BeTe<sub>2</sub>Zn [R3m]
functional: DFT-r2SCAN
shear modulus: 32 GPa
Young's modulus: 79 GPa

Zr2TiN4 [I-42d]
functional: r2SCANh
theoretical least direct gap: 1.25 eV
density: 6.36 g/cm³
energy above competing phases: 151 meV/atom

zircon-type cerium orthovanadate
functional: r2SCAN+U
largest atomic moment: 0.89 μB
magnetisation: 0.00 T
lead of parallel spins over the best other order: -35 meV per magnetic atom

AlCuHg<sub>2</sub>Te<sub>4</sub> [Pmn2<sub>1</sub>]
functional: DFT-r2SCAN
volume: 31.2 Å³/atom

Be<sub>2</sub>FeSi<sub>3</sub> [I4cm]
functional: DFT-r2SCAN
net moment: 0.00 μB/atom

MgZn2O3 [Imm2], temperature: 300
functional: DFT-r2SCAN
lattice thermal conductivity along c at 300 K by the Boltzmann equation in r2SCAN: 33.26 W/(m K)

Ag2InGaTe4 [I-4], temperature: 600, bands: hse06, carriers: holes, doping: 19
functional: strained cells' stresses (r2SCAN)
longitudinal modulus, as AMSET was given it: 65 GPa

Li<sub>3</sub>O<sub>12</sub>SbTi<sub>4</sub> [R3], temperature: 300
functional: DFT-HSE06
lattice thermal conductivity along c at 300 K by the Boltzmann equation in HSE06: 3.90 W/(m K)

AlN<sub>3</sub>OSi<sub>2</sub>(11-21) [P6<sub>3</sub>/m]
functional: DFT-r2SCAN
surface energy: 2.56 J/m2

TiMoRe2 [P4/mmm]
functional: DFT-r2SCAN
ratio of the second-greatest to the greatest of the three principal plasma energies: 1
share of sunlight that a flat surface absorbs: 37 %
transmittance of daylight through a film 10 nm thick: 15 %
plasmonic quality −ε1/ε2 at 633 nm: 0.00
reflectance at 633 nm: 61 %
contrast of the reflectance between polarisations at 633 nm: 3 points

ZnSnP2 [I-42d], temperature: 300, grain: 20
functional: Boltzmann equation in PET-MAD, on a structure that the potential relaxed and DFT didn't
share of the lattice thermal conductivity that is tunnelling between modes at 300 K by the Boltzmann equation in a learned potential: 0.51 %
share of the heat-carrying phonons' scattering that is by four-phonon collisions at 300 K by the Boltzmann equation in a learned potential: 15.0 %
free path beyond which half of the heat is carried at 300 K by the Boltzmann equation in a learned potential: 366.5 nm
lattice thermal conductivity along a at 300 K by the Boltzmann equation in a learned potential: 35.09 W/(m K)
lattice thermal conductivity along b at 300 K by the Boltzmann equation in a learned potential: 35.09 W/(m K)
lattice thermal conductivity along c at 300 K by the Boltzmann equation in a learned potential: 34.88 W/(m K)
experimental value: thermal conductivity 4.2 W/(m K) (polycrystal, 300 K, flash thermal diffusivity)

InO<sub>12</sub>Rh<sub>4</sub>Y<sub>3</sub> [R3]
functional: DFT-r2SCAN
net moment: 0.00 μB/atom

AsSc<sub>3</sub>Se [R3m]
functional: DFT-r2SCAN
density: 4.33 g/cm³
energy above competing phases: 94 meV/atom
cohesive energy: 4.81 eV/atom
states at Fermi level: 0.43 per eV per atom

CaGa<sub>4</sub>Sr [P6/mmm]
functional: DFT-r2SCAN
density: 4.64 g/cm³
energy above competing phases: 13 meV/atom
cohesive energy: 3.13 eV/atom
states at Fermi level: 0.42 per eV per atom

Co<sub>6</sub>Ni<sub>7</sub>O<sub>18</sub>Sr [P-1]
functional: r2SCAN+U
density: 6.11 g/cm³
energy above competing phases: 82 meV/atom

Bi<sub>6</sub>LiNaPbSn [R3m]
functional: r2SCAN+rVV10
bulk modulus: 33 GPa

Sn4Si2TeSe2S5 [P1]
functional: HSE06, on the structure from r2SCAN+rVV10, of the electrons alone, at long wavelengths
birefringence in HSE06: 0.131
refractive index in HSE06: 2.849

CrF<sub>3</sub>O<sub>3</sub>RbV [P2<sub>1</sub>/m]
functional: DFT-HSE06
theoretical band gap: 3.19 eV

Al<sub>3</sub>B<sub>8</sub> [Fmmm]
functional: DFT-r2SCAN
shear modulus: 124 GPa
Young's modulus: 304 GPa

CdHg<sub>3</sub>Li<sub>8</sub>Mg<sub>4</sub>P<sub>8</sub> [P-4]
functional: DFT-r2SCAN
volume: 18.4 Å³/atom

Y3AlO [Pm-3m]
functional: DFT-r2SCAN
density: 4.89 g/cm³
energy above competing phases: 12 meV/atom
cohesive energy: 5.24 eV/atom
states at Fermi level: 0.57 per eV per atom

Na<sub>4</sub>O<sub>5</sub>W [P2<sub>1</sub>/c]
functional: DFT-r2SCAN
volume: 11.8 Å³/atom

copper aluminum telluride (CuAlTe<sub>2</sub>) [P-4m2]
functional: r2SCAN+rVV10
theoretical least direct gap: 1.15 eV
experimental value: CuAlTe2 (I-42d): band gap 2.06 eV

ScAgCd [I4mm]
functional: r2SCAN+rVV10
energy of formation: -0.23 eV/atom

Ca<sub>3</sub>LiMg<sub>3</sub>Na<sub>2</sub>PSb<sub>2</sub>Te<sub>3</sub> [P31m]
functional: DFT-r2SCAN
density: 3.59 g/cm³
cohesive energy: 3.17 eV/atom

Hf<sub>2</sub>N<sub>3</sub>Nb<sub>3</sub>O<sub>9</sub>Ti(10-1) [P2<sub>1</sub>]
functional: DFT-r2SCAN
surface energy: 1.34 J/m2

Si7P9H3 [P3]
functional: TASK
theoretical excess of the least direct gap over the band gap in TASK: 0.07 eV

CdCu<sub>2</sub>Te<sub>4</sub>Ti [I-42m]
functional: r2SCANh
theoretical least direct gap: 1.25 eV
theoretical band gap with spin-orbit coupling: 0.97 eV
density: 5.72 g/cm³
energy above competing phases: 114 meV/atom

ZnRuO4 [P2/c]
functional: DFT-HSE06
theoretical band gap: 1.18 eV

AgPa3N4SeS [#160]
functional: DFT-HSE06
energy of formation: -1.71 eV/atom

AuO<sub>4</sub>ScSr<sub>2</sub> [I4/mcm]
functional: DD-RSH-CAM with spin-orbit coupling
theoretical excess of the least direct gap over the band gap by DD-RSH-CAM: 0.06 eV

Al<sub>7</sub>Ga<sub>2</sub>Li<sub>11</sub> [R-3m]
functional: DFT-r2SCAN
bulk modulus: 43 GPa